Computed values

Calculations on wurtzite AlN with B on 4.17% of the cation sites ((0001) film at -3% biaxial strain, one quasi-random Al46B2N48 cell) with DFT (LDA) (remark: not checked against measurements) yield a lattice constant a of 2.975 angstrom and a unit-cell dimension along the c axis of 4.994 angstrom.

In experiments on Al3Lu (Pm-3m), a = 4.187 Å (powder). Calculations on L12 Al3Lu with DFT (r2SCAN) yield an a of 4.160 angstrom.

Calculations on polar orthorhombic (Pca21) ZrO2 with La on 6.25% of the cation sites and W on 3.12% of the cation sites (stress-free, one quasi-random Zr29La2WO64 cell) with DFT (LDA) (remark: not checked against measurements) yield a lattice constant a of 5.237 angstrom, a unit-cell parameter b of 5.056 angstrom and a unit-cell dimension along the c axis of 5.067 angstrom.

With r²SCAN+rVV10, we obtain for anatase TiO2 with 1 La for Ti and 1 F for O in 8 formula units (lowest arrangement found, stress-free, space group Cm, the ideal anatase cell's axes a ≤ b) (remark: not checked against measurements; functionals give different space groups) an a of 3.770 angstrom, a b lattice parameter of 3.776 angstrom, a length of lattice vector c of 10.361 angstrom, a volume per f.u. of 36.87 Å3 and a max. cell-angle deviation from 90° of 1.5 °.

In experiments on YCd (Pm-3m), a = 3.719 Å (diffraction). With RPBE, we obtain for B2 YCd in Pm-3m an a of 3.797 angstrom.

Calculations on TaPd in P4/nmm with RPBE yield an a of 3.331 angstrom and a length of lattice vector c of 6.147 angstrom.

Calculations on NaCl-type AlN with 4.17% Li and 4.17% V substitution on the cation sublattice (stress-free, one quasi-random Al44Li2V2N48 cell) with DFT (LDA) (remark: not checked against measurements) yield a lattice constant a of 4.020 angstrom.

Calculations on In/Gd co-substituted wurtzite AlN with cation-site fractions of 16.7% In and 16.7% Gd (stress-free, one quasi-random Al32In8Gd8N48 cell) with hybrid DFT (HSE06) (remark: not checked against measurements) yield a lattice constant a of 3.298 angstrom and a unit-cell dimension along the c axis of 5.229 angstrom.